We ran AM05 on rhombohedral Nb8C5 (space group R-3m, rhombohedral) and found that its density of states within about 0.4 eV of the Fermi level is 0.482 states/eV per atom.

We ran HSE06@PBE on sinoite (disilicon dinitride oxide) ([001] axis strained by +1%, remaining dimensions unchanged) and found that its calculated band gap is 6.31 eV.

We ran PBE+D3(BJ) on tetragonal CsRbFCl (space group P4mm, tetragonal) (uniaxial [110] strain of +1%) and found that its calculated smallest direct gap is 4.804 eV.

We ran PBE on 8H-zinc sulphide (space group P6_3mc, hexagonal) (uniaxial [0001] strain of +1.5%) and found that its volume is 20.3 Å³ per atom. In experiments on unstrained ZnS (8-layer polytype, P63mc), the volume is 19.71 Å³/atom (diffraction).

We ran PBE on rhombohedral Cd2SnGeO6 (space group R3, rhombohedral) and found that its calculated smallest direct gap is 0.912 eV.

When hexagonal zinc telluride (space group P6_3mc, hexagonal) (at p = 6 GPa) is calculated with PET-MAD-S 1.6+D3(BJ) (machine-learned potential), the volume is 25.4 Å³ per atom. Experiment gives ZnTe (F-43m) at ambient pressure a volume of 28.08 Å³/atom (diffraction).

When spinel cadmium chromite (space group Fd-3m, cubic) (antiferromagnetic order between adjacent (001) planes) is calculated with r2SCAN, the volume is 11.5 Å³ per atom. Experimentally, CdCr2O4 (Fd-3m) has a volume of 11.34 Å³/atom (diffraction).

We ran PBEsol on an ultrathin sheet of tin(II) telluride and found that its mean distance to the nearest neighbour is 2.932 Å, its height between the outermost atoms is 3.307 Å, its lattice constant a is 4.291 Å, its lattice constant b is 11.40 Å and its mean distance from the Sn site to its 5 nearest neighbours is 3.077 Å.

When LuNi5 (space group P6/mmm) (+2% uniaxial strain along [1-100]) is calculated with PBEsol, the density of states within about 0.2 eV of the Fermi level is 1.171 states/eV per atom, the spin polarisation near the Fermi level is -18.53 % and the largest spin moment on one atom is 0.302 μB.

When Ni2TiVO6 (space group R3) is calculated with r2SCAN, the net magnetic moment is 0.50 μB per atom.

We ran PET-MAD-S 1.6 (machine-learned potential) on monoclinic In2GaSb2P (space group Cm, monoclinic) and found that its lowest optical phonon at the zone centre (negative if imaginary) is 52.20 cm⁻¹.

We ran LDA on monoclinic LaLuAl2O6 (space group P2_1/c, monoclinic) and found that its calculated band gap is 3.21 eV.

We ran PBEsol on LaMnPS (space group P4/nmm) and found that its net magnetic moment is 0.42 μB per atom.

We ran r2SCAN on cubic Mg3Y2P4 (space group P-43m, cubic) (with the lattice vectors of Mg3Y2As4) and found that its hole mass (harmonic mean over directions) is 0.624 m_e.

We ran SevenNet-0 (machine-learned potential) on InGaAl2N4 (space group P3m1) (+2% biaxial strain in the (11-20) plane) and found that its volume is 12.5 Å³ per atom.

When Co3Ni5B4 (space group Amm2) (-3% biaxial strain in the (001) plane, other dimensions held) is calculated with PBE (remark: doubtful), the shortest distance from B to its first shell of neighbours is 1.929 Å.

We ran PBEsol on MnFe5 (space group P-3m1) (-0.75% biaxial strain in the (0001) plane) and found that its lattice constant a is 3.904 Å, its lattice constant c is 4.841 Å, its density is 8.684 g/cm³, its mean distance to the nearest neighbour is 2.393 Å, its shortest distance from Mn to its first shell of neighbours is 2.393 Å and its longest distance from Mn to its first shell of neighbours is 2.421 Å.

We ran HSE06 on trigonal MgHgZnS3 (space group P3m1, trigonal) (-0.8% (0001) biaxial strain) and found that its calculated band gap is 1.98 eV.

When Ba2TiVS6 (space group P-3m1) (-1% biaxial strain in the (0001) plane) is calculated with PBEsol (remark: doubtful), the density of states within about 0.2 eV of the Fermi level is 0.350 states/eV per atom and the spin polarisation near the Fermi level is 50.80 %.

When NbP (space group P-6m2) is calculated with PBEsol, the volume is 15.6 Å³ per atom.

We ran rigid-ion Morse (force field) on TiSiO4 (space group C2) (remark: without LO-TO splitting) and found that its highest zone-center phonon frequency is 1066 cm⁻¹.

When orthorhombic InGaAlP3 (space group Imm2, orthorhombic) (-1% (001) biaxial strain) is calculated with PBE, the energy relative to the unstrained cell is 1.661 meV/atom and the mean in-plane stress, positive in tension is -1.163 GPa.

We ran PBEsol on orthorhombic Cd4S3Se (space group Pmm2, orthorhombic) (-0.8% (001) biaxial strain) and found that its volume is 25.5 Å³ per atom.

When trigonal Ga2NP (space group P3m1, trigonal) is calculated with PBEsol, the formation energy is -0.27 eV per atom.

We ran GFN1-xTB (tight binding) on GeSi3 (space group Imm2) (+1% biaxial strain in the (010) plane) and found that its energy relative to the unstrained cell is 2.398 meV/atom and its mean in-plane stress, positive in tension is 1.675 GPa.

We ran r2SCAN on LiVSi2O6 pyroxene and found that its largest spin moment on one atom is 1.840 μB.

When trigonal Ge5Si2C (space group P3m1, trigonal) is calculated with PBE (remark: doubtful), the density of states within about 0.2 eV of the Fermi level is 0.062 states/eV per atom.

We ran SevenNet-0 (machine-learned potential) on hexagonal Zr6NiTe2 (space group P-62m, hexagonal) (+2.4% (0001) biaxial strain) and found that its energy relative to the unstrained cell is 10.50 meV/atom and its mean in-plane stress, positive in tension is 3.218 GPa.

When monoclinic Zr2Mo5CrN8 (space group P2/m, monoclinic) is calculated with r2SCAN, the volume is 10.3 Å³ per atom.

We ran LDA+U on ZnSnO3 (space group R32) (at 7.5 GPa) and found that its volume is 10.6 Å³ per atom.

We ran HSE06 on CdMnTe2 (space group Cm) (-1.5% uniaxial strain along [100]) and found that its calculated band gap is 2.29 eV. In experiments on unstrained CdMnTe2 (alloy, F-43m), the band gap is 2.1 eV (293 K, optical absorption edge).

We ran PBEsol on monoclinic Mn5Pt2Pd3 (space group P2/m, monoclinic) (+3.6% (010) biaxial strain) and found that its density of states within about 0.2 eV of the Fermi level is 0.493 states/eV per atom, its spin polarisation near the Fermi level is -28.67 % and its largest spin moment on one atom is 3.838 μB.